Simulation summary

As measured, ErIr2Si2 (I4/mmm) has an ordered moment of 8.76 μB (for Er, neutron diffraction and Mössbauer study).
Task: estimate the HSE06 result for erbium iridium silicide (ErIr2Si2) (I4/mmm, No. 139).
Answer: spin polarisation of the electronic states near the Fermi level 1.17 % and max. atomic spin moment ms 3.005 μ_B

Q: What does HSE06 give for a (10-10) slab of Hf6Si2P (P-62m, No. 189) (d_slab = 6.2 Å)?
A: The DOS within ~0.2 eV of EF is 0.815 states/eV per atom.

Q: What does r²SCAN give for the point defect Ga_In (11-fold site) in Y-In compound Y2In3 (Fdd2, No. 43) (1-in-18 replacement)?
A: The unit cell dimension a is 10.77 Å, the b lattice parameter is 15.53 Å, the c is 6.196 Å, the average bond length at the dopant site (11 nearest neighbors) is 3.206 Å and the relative change in mean atomic volume is -1.028 %.

Q: What does PET-OMat-S (machine-learned potential) give for a (101) slab of TlSe-type TlInTe2 (I4/mcm, No. 140) (d_slab = 8.1 Å)?
A: The surface energy σ is 0.28 J m-2.

Task: estimate the r2SCAN+SOC result for K incorporated on the Ti sublattice (15-fold site) in Ti5Sn3 (P63/mcm) (on 1 of 20 sublattice sites) (remark: doubtful: it includes the strain energy of another functional's geometry).
Answer: substitutional energy 2.96 eV

Task: estimate the PBEsol result for the Pd-Au compound Pd3Au5 (Cmmm, No. 65).
Answer: atomic volume 16.0 Å³/atom

As measured, undoped Al2SiO5 (andalusite, Pnnm) has a band gap of 9.2 eV (300 K, normal-incidence specular reflectance).
Q: What does HSE06 give for the point defect Te_Si in andalusite (Al2SiO5) (1-in-4 replacement)?
A: The theoretical max. energy gap near EF is 4.967 eV and the theoretical energy of the lowest unoccupied state relative to the highest occupied state is 4.967 eV.

Task: estimate the PET-OMat-S (machine-learned potential) result for the point defect Bi_Cd in Cd2Sn2AsSb3 (C2, No. 5) (1-in-8 replacement).
Answer: substitutional energy 0.89 eV